DFT results

| crystal | symmetry | theory | average volume per atom [Å3/atom] | measured |
|---|---|---|---|---|
| L12 Ni3Si | - | r2SCAN meta-GGA | 10 | - |
| NaBa2Cu3S5 | C2/m | vdW-DF-cx | 21 | volume 21.12 Å³/atom (150 K, diffraction) |
| Fe2Se3O9 | P63/m | BLYP | 16 | volume 14.04 Å³/atom (293 K, diffraction) |
| C15 Co2Ta | - | PET-OMATPES (a learned potential that was trained on r2SCAN), at its own relaxed structure and not DFT's | 12 | volume 12.59 Å³/atom (diffraction) |
| defect chalcopyrite In2HgTe4 | I-4 | revTPSS | 36 | volume 33.81 Å³/atom (diffraction) |
| tiemannite (HgSe) | - | GGA-PBE | 31 | volume 28.15 Å³/atom (diffraction) |
| A15 V3Ir | Pm-3n | DFT-LDA | 13 | volume 13.70 Å³/atom (diffraction) |
| SnGa4S7 | Pc | HSE06+D3 | 22 | volume 22.91 Å³/atom (293 K, diffraction) |
| Ga2CoO4 | Imma | DFT-LDA | 10 | - |
| HfRh3 | Pm-3m | optB88-vdW | 15 | volume 14.96 Å³/atom (diffraction) |
| AlB2-type ZrB2 | P6/mmm | GGA-PBEsol | 10 | volume 10.18 Å³/atom (diffraction) |
| B1 YSb | - | r2SCAN meta-GGA | 30 | volume 29.28 Å³/atom (diffraction) |